Calculated properties

With MACE-MPA-0 (machine-learned potential), we obtain for CsCl-type RuHf a bulk modulus K of 196 GPa.
With WC, we obtain for a 2D sheet of Ge2SSe an electron affinity of 3.42 eV.
With PET-OMat-S (machine-learned potential), we obtain for Zr2HfLa4O12 [R-3] (uniaxially strained by +1% along [11-20]) an elastic strain energy of 0.918 meV atom⁻¹ and a σ (uniaxial, tension positive) of 2.090 GPa.
Calculations on AgY [Pm-3m] with optB88-vdW yield a stiffness matrix element C44 of 35.02 GPa, an isotropic Poisson ratio (VRH) of 0.320, an isotropic aggregate V_P of 4.029 km/s, an aggregate shear-wave velocity V_S of 2.074 km/s and a θ_D from elastic constants of 239.8 K. As measured, it has a C44 of 37.2 GPa (300 K, experiment quoted from Morris et al. 2004).
With DFT-PBE, we obtain for CdPbSe2O6 [Pm] (remark: doubtful: it includes the strain energy of another functional's geometry) a formation energy from the elements of -0.91 eV atom⁻¹.
With PET-OMAD-S (machine-learned potential), we obtain for Sn4ZnTe5 [I4/mmm] a G_Hill of 20.84 GPa, a Young's modulus E in the Hill approximation of 54.13 GPa, a stiffness matrix element C11 of 70.00 GPa, a stiffness matrix element C12 of 47.74 GPa, a stiffness matrix element C13 of 13.16 GPa and a stiffness matrix element C33 of 115.0 GPa.
With Stillinger-Weber (force field), we obtain for Cd3ZnSSe3 [Cm] (+1% biaxial strain in the (001) plane) a V/N of 25.9 Å3/atom.
Calculations on GaIn3P3As [Imm2] (Imm2 configuration, 50% heteroatomic pairs) with MACE-MPA-0+D3(BJ) (machine-learned potential) yield a V/N of 25.1 Å3/atom.
With HSE06@PBE, we obtain for Mg2SeTe [R3m] a theoretical band gap E_g of 2.51 eV.
With MACE-MPA-0+D3(BJ) (machine-learned potential), we obtain for rock-salt AgCl (rock-salt (B1) input geometry) a V/N of 21.1 Å3/atom. When it is measured, the volume is 21.33 Å³/atom (diffraction).
Calculations on half-Heusler ZnLiN (biaxial ε_∥ = +0.8%, (110) plane) with HSE06@PBE yield a theoretical band gap E_g of 1.83 eV. As measured, unstrained ZnLiN (F-43m) has a band gap of 1.98 eV (photoacoustic spectroscopy).
With PBE0@PBE, we obtain for PtS [P4_2/mmc] (biaxial ε_∥ = +1.5%, (001) plane) a theoretical band gap E_g of 2.39 eV. In experiments on PtS (tetragonal, B17, P42/mmc), the band gap is 0.64 eV (polycrystal, thermal gap, p-type).
Calculations on NbP [Fm-3m] with WC (remark: without LO-TO splitting) yield a highest optical phonon frequency at Γ of 296 cm-1. Experiment gives NbP (non-centrosymmetric body-centred tetragonal (NbAs type), I41md) a highest zone-centre phonon of 389.2 cm⁻¹ (single crystal, 300 K, polarized micro-Raman).
Calculations on CaCu5-type Ni5La with revTPSS yield a DOS within ~0.2 eV of E_F of 0.886 states/eV per atom, a spin polarization P close to the Fermi level of -39.66 % and a largest local magnetic moment (spin contribution) of 0.380 μB.
With DFT-PBE, we obtain for Hg6STe5 [Cm] a V/N of 35.2 Å3/atom.
Calculations on MoW2O9 [P-3m1] with PET-MAD-S 1.6 (machine-learned potential) yield a G_Hill of 115.9 GPa, a Young's modulus E in the Hill approximation of 294.2 GPa, a stiffness matrix element C11 of 361.8 GPa, a stiffness matrix element C12 of 105.9 GPa, a stiffness matrix element C13 of 169.9 GPa and a stiffness matrix element C33 of 297.5 GPa.
Calculations on L11 CoPt [R-3m] with vdW-DF-C09 yield a DOS within ~0.2 eV of E_F of 1.126 states/eV per atom, an average Fermi velocity of 3.712 10⁵ m/s, a spin polarization P close to the Fermi level of -66.69 % and a largest local magnetic moment (spin contribution) of 1.862 μB. When CoPt (CuAuI type, P4/mmm) is measured, the ordered moment is 1.6 μB (for Co, atomically ordered).
With DFT-PBEsol, we obtain for IrRuGeSi [P4mm] (biaxial ε_∥ = +1%, (001) plane) an a-axis lattice constant of 2.928 Å, a c-axis lattice parameter of 6.296 Å, a density of 12.12 g/cc, a mean distance to the closest neighbouring atom of 2.545 Å, a minimum distance from Ru to its nearest neighbors of 2.496 Å and a d_max from Ru to its first coordination shell of 2.928 Å.
Calculations on BiCuCs2F6 [P4/mmm] with DFT-PBE yield a V/N of 21.2 Å3/atom.
Calculations on AlB2N3 [P6_3mc] (biaxial ε_∥ = +1%, (0001) plane) with GW (G₀W₀@PBEsol) yield a theoretical band gap E_g of 5.42 eV.
With LAK, we obtain for MoMn [R-3m] (remark: not the ground state; doubtful: it includes the strain energy of another functional's geometry) an E − E(Cmmm) of 269.4 meV atom⁻¹.
Calculations on Al2PAs [R3m] with DFT (LDA) yield an electron effective mass of 0.32 mₑ.
With PBE+D3(BJ), we obtain for ZnCuLa [Imm2] a bulk modulus K of 66 GPa.
Calculations on Pb3Ag2 [P-3m1] with PBE+D3(BJ) (remark: without LO-TO splitting) yield a highest optical phonon frequency at Γ of 104 cm-1.
Calculations on SnHfZrPb3O9 [Pm] (uniaxially strained by +1% along [100]) with revPBE yield a hole eff. mass (directional harmonic avg.) of 0.798 mₑ.
With DFT-PBEsol, we obtain for Zn5S3Se2 [I-4m2] a hole eff. mass (directional harmonic avg.) of 0.323 mₑ, a G_Hill of 32.08 GPa, a Young's modulus E in the Hill approximation of 83.94 GPa, a stiffness matrix element C11 of 124.8 GPa and a stiffness matrix element C12 of 34.94 GPa.
With DFT-PBE, we obtain for WRuO5 [Amm2] a DOS within ~0.2 eV of E_F of 0.248 states/eV per atom.
Calculations on LuLaO3 [P3m1] with mBJ yield a theoretical lowest direct band-gap energy E_dir of 4.919 eV. In experiments on LuLaO3 (Pnma), the optical gap is 5.6 eV (at an unstated temperature, on a single crystal).
Calculations on cubic Si3N4 with CHGNet 0.3.0 (machine-learned potential) yield a V/N of 8.4 Å3/atom. As measured, Si3N4 (P63/m) has a volume of 10.40 Å³/atom (295 K, diffraction).
Calculations on Ga3PAs2 [P3m1] (uniaxially strained by -3% along [1-100]) with HSE06@PBE yield a theoretical lowest direct band-gap energy E_dir of 1.425 eV.
Calculations on NiPt5Si3 [Amm2] (biaxial ε_∥ = -2%, (001) plane) with DFT-PBEsol yield an a-axis lattice constant of 3.415 Å, a length of lattice vector b of 11.04 Å, a c-axis lattice parameter of 6.607 Å, a density of 14.91 g/cc, a mean distance to the closest neighbouring atom of 2.397 Å and a minimum distance from Si to its nearest neighbors of 2.325 Å.
With DFT-PBE, we obtain for RbCsH2 [P4/mmm] an electron effective mass of 0.41 mₑ.